compound, space group, case, theory, remark, result, experimental value
I1 Sc1 Se2 Sn1, I-4m2, "uniaxial ε_[001] = +3%, ε_⊥ = 0", PBE, -, strain energy 6.211 meV/atom; longitudinal stress in uniaxial tension (+) or compression (−) 1.932 GPa, -
ZrHf3N4, Cmmm, -, revPBE, doubtful: it includes the strain energy of another functional's geometry, enthalpy of formation -1.76 eV/atom, -
cubic SrRuO3, Pm-3m, -, r2SCAN, doubtful, V/N 12.3 Å³ per atom, SrRuO3 (Pnma): volume 12.08 Å³/atom (diffraction)
ordered W0.75Mo0.25O3, Cm, uniaxially strained by -1.2% along [100], HSE06@PBE, -, calculated energy gap 2.69 eV, -
La3 N1 Sc1, Pm-3m, -, PBEsol, -, V/N 26.3 Å³ per atom, -
NiV2O6, -, sheet, PBEsol, -, total magnetic moment per atom 0.22 μB per atom, -
ordered Hf0.5Zr0.5O2, Pc, -, HSE06@PBE, -, calculated energy gap 5.67 eV, -
Al3 Ga1 N6 Sc2, P3m1, -, LDA, -, m_h* (harmonic average over directions) 0.688 m₀; G_VRH 168.4 GPa; Young's modulus E in the Hill approximation 413.0 GPa; elastic constant C11 513.4 GPa; elastic constant C12 139.0 GPa, -
Ag4 In1, Ccce, -, PBE, -, V/N 21.1 Å³ per atom, -
Se1 Sn1 Te1, P-3m1, -, PBE+D3(BJ), -, V/N 28.1 Å³ per atom, -
ordered K0.5Li0.5Se, P6_3/mmc, keeping the KLiS2 lattice, mBJ, -, calculated energy gap 1.61 eV, -
Bi1 Cu1 O1 Te1, P4/nmm, ε_biax = -0.5% in the (001) plane, PBE, -, strain energy 0.459 meV/atom; direction-averaged in-plane stress σ_ip (positive for tension) -0.594 GPa, -
Au1 Cu1 Te2, R-3m, keeping the CuSbTe2 lattice, PBEsol, -, N(E) within ~0.2 eV of E_F 0.567 states/eV per atom; average v_F 7.632 10⁵ m/s, -
InN, F-43m, -, r2SCAN, -, V/N 15.7 Å³ per atom, InN (P63mc): volume 15.39 Å³/atom (diffraction)
Ge3 Pd5 Pt1, Amm2, ε_biax = +1.5% in the (001) plane, PBEsol, -, length of lattice vector a 3.537 angstrom; b-axis length 11.69 angstrom; c-axis length 6.529 angstrom; volumetric mass density 11.63 g/cm3; average nearest-neighbor distance ⟨d_NN⟩ 2.508 angstrom; shortest Ge nearest-neighbour distance 2.443 angstrom, -
SnSi5C6, P3m1, +1.2% biaxial strain in the (0001) plane, GLLB-SC, -, m_h* (harmonic average over directions) 0.675 m₀, -
CdHgSeTe, R3m, -1% uniaxial strain along [0001], PBEsol, -, average transverse strain 0.315 %, -
WMoO6, Amm2, -1% biaxial strain in the (001) plane, r2SCAN, -, frequency of the lowest Γ-point optical mode (negative values denote imaginary frequencies) 81.41 cm^-1, -
S4 V1 W1, P-6m2, -, PBE, doubtful: it includes the strain energy of another functional's geometry, enthalpy of formation -1.00 eV/atom, -
As1 F1 Pt1, -, "freestanding sheet, uniaxial ΔL/L_0 = +1.5% along the in-plane direction orthogonal to a shortest lattice vector", HSE06, -, calculated energy gap 2.67 eV, -
Hf2 Ti7, Amm2, -, LDA, -, V/N 17.0 Å³ per atom, -
S, P3_221, P = 4.5 GPa, PBE+D3(BJ), -, V/N 19.0 Å³ per atom, "S (Fddd) at ambient pressure: volume 25.76 Å³/atom (298 K, diffraction)"
ordered In0.25Ga0.75N, Pm, uniaxially strained by +2% along [010], LDA, -, electron band mass 0.10 m₀, -
cubic perovskite SrTiO3, -, -, PBE, -, V/N 12.3 Å³ per atom, volume 11.91 Å³/atom (diffraction)
Al1 Cu1 Ti2, P4/mmm, sheared by +3.6% between the [001] and [110] axes, r2SCAN, -, N(E) within ~0.2 eV of E_F 0.933 states/eV per atom; strain energy 6.256 meV/atom; τ_shear 3.595 GPa, -
rutile HfO2, P42/mnm, -, PBE, -, V/N 12.8 Å³ per atom, HfO2 (P21/c): volume 11.53 Å³/atom (diffraction)
Al1 C1 Ta2, R-3m, -, PET-MAD-S 1.6 (machine-learned potential), -, bulk modulus 158 GPa, Al1 C1 Ta2 (P63/mmc): bulk modulus 251 GPa (by compression in a diamond-anvil cell)
ordered Ca0.5Sr0.5SnO3, P4/mmm, -, SevenNet-0 (machine-learned potential), without LO-TO splitting, ω_max(Γ) 747 cm^-1, -
MgGeSn2N4, C2, -, r2SCAN+rVV10, -, calculated energy gap 1.10 eV, -
SiGe, Pmma, -, PBEsol, -, length of lattice vector a 3.918 angstrom; b-axis length 3.924 angstrom; c-axis length 5.538 angstrom; volumetric mass density 3.929 g/cm3; average nearest-neighbor distance ⟨d_NN⟩ 2.383 angstrom, -
Hf1 Li2 O6 W1, R3, -, PBE, -, V/N 10.9 Å³ per atom, -
Co4B3, C2/c, at 7.5 GPa, CHGNet 0.3.0 (machine-learned potential), -, V/N 8.1 Å³ per atom, -